DFT results

* Cu4Hg (space group I4/m), -1% axial strain in the [110] direction: DFT (PBEsol) volume per atom 13.1 A^3/atom
* Cu2InPd2Sn (space group I4mm), +1.6% (110) biaxial strain, out-of-plane dimension fixed: r2SCAN+rVV10 electronic density of states near the Fermi level (within about 0.2 eV) 0.378 states/eV per atom, E_strain 7.185 meV per atom, average in-plane stress (tensile positive) 4.202 GPa
* Ca4GeSe5 (space group I4): DFT (r2SCAN) lowest ω_opt(Γ) (< 0 if imaginary) 50.87 cm^-1
* Ga2MnNi3 (space group P-3m1), biaxial ε∥ = +1.5%, (0001) plane: DFT (LDA) electronic density of states near the Fermi level (within about 0.2 eV) 0.615 states/eV per atom, spin polarization around the Fermi energy -26.87 %, maximum spin magnetic moment on a single atom 3.397 μB
* fluorite O2Th, -0.75% axial strain in the [111] direction: DFT (PBEsol) volume per atom 14.3 A^3/atom [observed: unstrained O2Th (Fm-3m): volume = 14.57 Å³/atom (diffraction)]
* Ge4Pb3S3Se4 (space group R3m): SevenNet-l3i5 (machine-learned potential) (remark: without LO-TO splitting) ω_max(Γ) 254 cm^-1
* CdHgZn2Se4 (space group P-42m), on the lattice of CdHgZn2S4: DFT (PBEsol) (remark: without LO-TO splitting) ω_max(Γ) 270 cm^-1
* AlInP2 (space group P-4m2): WC volume per atom 23.1 A^3/atom
* IrO4V (space group Cmmm): r2SCAN+SOC electronic density of states near the Fermi level (within about 0.2 eV) 0.537 states/eV per atom, maximum spin magnetic moment on a single atom 1.017 μB, maximum absolute site-resolved orbital moment m_orb 0.010 μB
* Mg2ScPd3 (space group P4/mmm): DFT (PBEsol) (remark: without LO-TO splitting) ω_max(Γ) 304 cm^-1
* HfS2Se2V (space group C2/m): rVV10 net magnetic moment μ 0.17 μB/atom
* GeP4Si2 (space group Imma): DFT (r2SCAN) electronic density of states near the Fermi level (within about 0.4 eV) 0.360 states/eV per atom, highest Gamma-point phonon wavenumber of the calculated cell 440.1 cm^-1, Ge3P4–Si3P4 mixing energy (Fd-3m endmembers as reference) 27.54 meV per atom
* Pt2RhZn3 (space group P4/mmm): DFT (PBEsol) C33 266.7 GPa, C44 105.5 GPa, polarization-averaged intraband plasma energy 5.159 eV, Drude ħω_p (ab-plane component) 5.323 eV, Drude ħω_p (c-axis component) 4.815 eV, (ρλ)_avg over directions 16.89 10⁻¹⁶ Ω m²
* CoTe5 (space group P2/m): DFT (r2SCAN) (remark: doubtful) electronic density of states near the Fermi level (within about 0.4 eV) 0.489 states/eV per atom, highest Gamma-point phonon wavenumber of the calculated cell 220.6 cm^-1
* Li3As (space group Fm-3m): PET-OMat-S+D3(BJ) (machine-learned potential) average lattice thermal conductivity at room temperature 4.324 W/m-K, average κL at room temperature (isotopically pure) 4.372 W/m-K
* Ca2O7SrZr2 (space group I4/mmm): DFT (r2SCAN) (remark: doubtful: two programs disagree under PBEsol) unit cell dimension c 20.22 Å